Computed values

Calculations on a tin dopant on an arsenic site (SnAs) (site 2 of 3) in strontium platinum arsenide SrPt₄As₆ (space group C2/c, #15) (site fraction 1/24) with r²SCAN yield a ΔE_sub of 1.2 eV.
With GGA-PBEsol, we obtain for intermetallic Ba₅SrPd₄Cd₄ (space group C2/m, #12) (remark: doubtful: it relaxed to a cell whose proportions differ from the given one's by over 8%) a V/N of 30 Å3/atom.
With GGA-PBEsol, we obtain for the Eu₂PBr (101̄0) surface (space group R3̄m, #166) (t_film = 3.6 Å) (remark: doubtful) an average DOS within approximately ±0.2 eV of the Fermi level of 2.383 states/eV per atom.
Calculations on intermetallic Fe₂NiGa (space group I4/mmm, #139) with PET-OMat-S (machine-learned potential) yield a ΔEf of -0.2 eV per atom.
With HSE, we obtain for As substituting for Te in a sheet of WSTe (1 in 12) (remark: doubtful: the cells may be in different spin or electronic states, so their differences needn't come from the stated change) a computed max. energy gap near EF of 1.443 eV and a computed electronic gap between occupied and empty levels of 0.000 eV.
Calculations on a (010)-oriented surface of barium strontium oxide BaSr₅O₆ (space group C2/m, #12) (t_film = 16.5 Å) with GGA-PBEsol yield a computed electronic band gap of 1.8 eV.
With HSE, we obtain for a (110)-oriented surface of gallium aluminum phosphide GaAl₂P₃ (space group Cmc2₁, #36) (t_film = 7.6 Å) an ionization potential (IP) of 6.2 eV.
With r2SCAN+D3(BJ), we obtain for a neutral copper-on-sulfur antisite (Cu_S) in Cu₃VS₂Te₂ (space group Cmm2, #35) (32-atom supercell, referenced to the pure elements) an E_f of 4.4 eV.
Calculations on intermetallic CaPdCuGa (space group R3m, #160) with r²SCAN yield a unit-cell edge length a of 4.301 Å and a length of lattice vector c of 14.81 Å.
Calculations on a (112̄0)-oriented surface of hafnium nitride Hf₃N₄ (space group R3̄m, #166) (t_film = 6.8 Å) with GGA-PBEsol yield a surface energy γ of 2.2 J m⁻².
Calculations on BaSrMgSi₂O₇ (space group P2₁, #4) with DD-RSH-CAM yield a computed electronic band gap of 8.5 eV.
Calculations on Cd₂Zn₃S₃Se₂ (space group Cm, #8) with GAM yield a computed max. energy gap near EF of 0.997 eV and a computed electronic gap between occupied and empty levels of 0.997 eV.
Calculations on a zirconium dopant on a titanium site (ZrTi) (14-fold site) in titanium silicide Ti₅Si₄ (space group P4₁2₁2, #92) (site fraction 1/20) with BEEF-vdW (remark: doubtful: it includes the strain energy of another functional's geometry) yield a ΔE_sub of 0.5 eV.
With PBEsol+DMFT, we obtain for a (010)-oriented slab of calcium manganese oxide Ca₂MnO₄ (ca. 14 Å thick, in the ordered crystal's own setting, outermost Ca sites occupied by Mg) a maximum long-time d-shell magnetic moment in the paramagnetic phase of 3.042 Bohr magnetons and a largest equal-time local magnetic moment of any d shell of 3.232 Bohr magnetons.
With GGA-PBEsol, we obtain for a neutral Mg vacancy in MgRuCo2C (space group P4/mmm) (30-atom cell) a mean outward NN displacement Δr around the defect of -0.059 Å and a maximum displacement of a host atom from its unrelaxed position of 0.184 Å.
Calculations on LaPtSiGe (space group Amm2, #38) with HSE yield a B0 of 119 GPa.
With AK13, we obtain for V substituting for Ti in Sr2TiO3F2 (space group P4/nmm) (25% V) a total spin magnetic moment of the cell of 1 Bohr magnetons and a largest on-site spin moment of 1.008 Bohr magnetons.
Calculations on the strontium scandium phosphide SrScP (space group P4/nmm, #129) with r²SCAN yield a ΔEf of -1.1 eV per atom.
With HSE, we obtain for a (110)-oriented slab of intermetallic MgTiCuIn (thickness ~11 Å, Ga replacing the outermost In atoms) a computed electronic band gap of 0.0 eV.
With GGA-PBEsol, we obtain for the intermetallic MgLa₂Al (110) surface (space group Fm3̄m, #225) (t_film = 5.4 Å) an average DOS within approximately ±0.2 eV of the Fermi level of 1.475 states/eV per atom.
With DFT-LDA, we obtain for the CrMo₃C₂N₂ (112̄0) surface (space group P3m1, #156) (t_film = 7.0 Å) (remark: doubtful: it includes the strain energy of another functional's geometry) a surface energy γ of 3.5 J m⁻².
With GGA-PBEsol, we obtain for a neutral gold-on-selenium antisite (AuSe) in AuTeSe (space group P2/c, #13) (24-atom supercell, referenced to the pure elements) an E_f of 0.6 eV.
With r²SCAN, we obtain for a cadmium dopant on a bismuth site (CdBi) in mullite-type Bi₂Fe₄O₉ (site fraction 1/4) (remark: not the ground state) a ΔE_sub of 1.6 eV.
With PBEsol+DMFT, we obtain for the (110) surface of Ta2MnFe (space group P4/mmm) (8.6 Å film) a maximum long-time d-shell magnetic moment in the paramagnetic phase of 1.285 Bohr magnetons, a largest equal-time local magnetic moment of any d shell of 2.344 Bohr magnetons and a quasiparticle mass renormalisation of 1.712.
Calculations on Cd4HgSe2Te3 (space group R3m) with PET-OMat-S (machine-learned potential) (remark: without LO-TO splitting) yield a highest Γ-point phonon frequency of 173 1/cm.
With HSE, we obtain for a (001)-oriented surface of lanthanum titanium oxide LaTiO₃ (space group C2/m, #12) (t_film = 5.8 Å) a computed direct band gap of 0.616 eV. Experimentally, bulk LaTiO3 (Pnma) has a band gap of 0.1 eV (300 K, optical conductivity).
Calculations on PdNb₂Te₄Se₂ (space group Cm, #8) with rev-vdW-DF2 (remark: doubtful: it includes the strain energy of another functional's geometry) yield a mixing enthalpy with respect to C2/m PdNb₂Se₆ and C2/m PdNb₂Te₆ of 1.707 meV per atom.
With HSE, we obtain for MgZn₂Hg₂S₃Se₂ (space group C2, #5) a computed electronic band gap of 1.7 eV.
Calculations on a (100)-oriented surface of nickel gallium antimonide Ni₅Ga₂Sb (space group I4/mmm, #139) (t_film = 7.5 Å) with r²SCAN (remark: doubtful: the average over energy may be far from the value at the Fermi level itself, and can even change the other way) yield an average DOS within approximately ±0.2 eV of the Fermi level of 0.595 states/eV per atom.
Calculations on a neutral N interstitial in Ta4Rh3 (space group P6/mmm) (28-atom cell) with r2SCAN+D3(BJ)-ATM (remark: doubtful: the average over energy may be far from the value at the Fermi level itself, and can even change the other way) yield an average DOS within approximately ±0.4 eV of the Fermi level of 0.619 states/eV per atom.
With HSE, we obtain for the (010) surface of VWAsP (space group Pmn21) (11.4 Å film) (remark: doubtful: it includes the strain energy of another functional's geometry) a surface energy γ of 2.2 J m⁻².
Calculations on the chromium cobalt telluride Cr₃CoTe₈ (space group C2/m, #12) with PBEsol+DMFT yield a maximum long-time d-shell magnetic moment in the paramagnetic phase of 3.147 Bohr magnetons and a largest equal-time local magnetic moment of any d shell of 3.404 Bohr magnetons.